formula; symmetry; system; method; remark; result; expt.
SrCu2GeS4(01-12) surface; P3_221, #154; -; r2SCAN; -; ionization potential 5.26 eV; -
NaBeSb; P6_3/mmc, #194; -; r2SCAN; -; compression modulus 37 GPa; -
raspite (PbWO4); -; neutral W-site vacancy (V(W)), under tungsten-rich conditions; r2SCAN; -; formation enthalpy 12.64 eV; -
In2BiP; I-42d, #122; -; r²SCAN+rVV10; -; "density ρ 6.29 g cm⁻³; decomposition energy (negative if stable) 37 meV atom⁻¹; energy of cohesion 3.01 eV atom⁻¹; density of states at the Fermi energy 0.00 per eV per atom"; -
Sc6WO12(0001) surface; R-3, #148; -; the study of adsorption in HSE06 (starting from r²SCAN's structures); -; "H2O adsorption energy (HSE06) -0.71 eV; NH3 adsorption energy (HSE06) -0.69 eV; ΔE_ad(H2O) − ΔE_ad(NH3) from hybrid DFT (HSE06) -0.03 eV"; -
Co9GaB8C; Cmcm, #63; nonmagnetic calculation; r2SCAN; -; E_f -0.03 eV atom⁻¹; -
Ba3La8AuF32; Cm; -; PBEsol; the magnetic order is undecided; net magnetization 0.02 μB per atom; -
MgHfCl6; P-31c; -; r²SCAN+U, scaled to measurement; -; r²SCAN+U emission energy E_em of Mn²⁺ 1.86 eV; -
Zr3TiN4; R-3m, #166; Be interstitial (Be(i)); r2SCAN; -; "interstitial beryllium binding energy -2.94 eV; volume change on inserting one Be atom 8.7 Å³; M_tot(host cell + one Be atom) − M_tot(host cell) 0.00 Bohr magnetons"; -
NaAcS2; I4_1/amd, #141; -; r2SCAN; -; E_f -2.11 eV atom⁻¹; -
Hg7Cd4MoTe8S4; P1, #1; -; r²SCAN+rVV10; -; "site magnetic moment (max.) 2.24 Bohr magnetons; saturation magnetization 0.00 T; Fermi-level spin polarization magnitude 0.00 %; energy gain of the FM state over the most stable alternative spin configuration -19 meV per magnetic atom"; -
La5Ga2Bi(1 0 3) surface; I4/mcm, #140; -; r²SCAN+rVV10; -; surface energy γ 0.97 J/m²; -
CaLa5S8; I-4, #82; -; r2SCAN; -; net magnetization 0.00 μB per atom; -
Sr2Pt2Cd; Immm, #71; -; r2SCAN; -; mean atomic volume 24.9 Å³ per atom; volume 24.86 Å³/atom (293 K, diffraction)
Nb3O; R-3c; (20-25) surface; r2SCAN; -; surface energy γ 2.09 J/m²; -
Ag2InGaTe4; I-4, #82; -; HSE06; -; calculated electronic band gap 1.13 eV; AgGa0.5In0.5Te2 (alloy, I-42d): band gap 1.16 eV (film, 295 K, optical absorption edge)
Fe5CoAl6(1 2 -2) surface; P2/m, #10; -; r2SCAN; -; WF 4.64 eV; -
Be2Sn2As3P; C2; (210) surface; r2SCAN; -; surface energy γ 0.91 J/m²; -
LiBa3N; C2/m; -; r2SCAN; -; "density ρ 3.58 g cm⁻³; decomposition energy (negative if stable) -26 meV atom⁻¹; energy of cohesion 2.88 eV atom⁻¹; density of states at the Fermi energy 0.78 per eV per atom"; -
ZnGa2SnN4; I-42m, #121; -; r2SCAN; -; mean atomic volume 12.4 Å³ per atom; -
Cu8As(0 1 0) surface; Cmcm, #63; -; RPBE; -; ΔE_ads of undissociated O2 at the RPBE level -0.55 eV; -
Sc4HfN4; Cm, #8; -; r2SCAN; -; "density ρ 5.96 g cm⁻³; energy of cohesion 6.54 eV atom⁻¹; density of states at the Fermi energy 0.328 per eV per atom"; -
Ba7GeTa16O48; P31m, #157; -; PBEsol; -; "shear modulus 33 GPa; elastic modulus 88 GPa"; -
Au3Te6Se4; P-1; neutral Se vacancy; r²SCAN+rVV10; -; change in net magnetic moment per vacancy 0.00 Bohr magnetons; -